Computed values

r²SCAN+D4 run on molybdenum ditelluride [P6̄m2, No. 187] finished: formation enthalpy = -0.28 eV atom⁻¹; vs observed: MoTe2 (P21/m): formation enthalpy -84 kJ/mol (powder, 298.15 K, quoted from O'Hare and Hope)
r2SCAN run on MnCoRhSb [F4̄3m, No. 216] finished: maximum atomic magnetic moment μ_max = 3.88 μB, volume magnetization μ0M = 1.19 T, absolute value of the spin polarization at EF = 100 %, FM stabilisation energy against the most favourable competing order = 129 meV per magnetic atom; vs observed: MnCoRhSb (alloy, F-43m): saturation moment per atom 1.375 μB (5 K, SQUID magnetometry)
r2SCAN run on NaWO₃ [Pm3̄m, No. 221] finished: formation enthalpy = -2.29 eV atom⁻¹
PBE run on Cu₃NbMoO₇ [R3m, No. 160], non-spin-polarized finished: mean atomic volume = 61.3 Å³ per atom
r²SCAN+U run on Rb₂VNF₅ [I4/mmm, No. 139] finished: mass density = 3.15 g/cc, ΔE vs. competing phases = 168 meV atom⁻¹
r²SCAN+rVV10 run on LaH(CN2) [Cmcm] finished: mean atomic volume = 13.1 Å³ per atom
PBEsol run on ThHfN3 [Pbam] finished: mean linear thermal expansion coefficient at 300 K (full QHA, PBEsol) = 5.1 ppm/°C, proportion of the expansion from γ > 0 modes offset by γ < 0 modes at 300 K in PBEsol = 0.0 %
HSE06 run on HfAuIn [F4̄3m, No. 216] finished: calculated band gap = 0.59 eV
r2SCAN run on NdMnNiGe₂ [P4₂/mmc, No. 131] (remark: 4f moments left out) finished: magnetic moment per atom = 0.00 μ_B/atom
r²SCAN+rVV10 run on PbCdIn₂Te₄ [I222, No. 23] finished: mean atomic volume = 30.7 Å³ per atom
r²SCAN+U run on PdVF₇ [P1̄, No. 2] finished: maximum atomic magnetic moment μ_max = 1.33 μB, volume magnetization μ0M = 0.00 T, FM stabilisation energy against the most favourable competing order = -135 meV per magnetic atom
DD-r²SCANH with spin-orbit coupling run on RbLa₂AsS₂ [P3̄m1, No. 164] finished: calculated band gap = 1.94 eV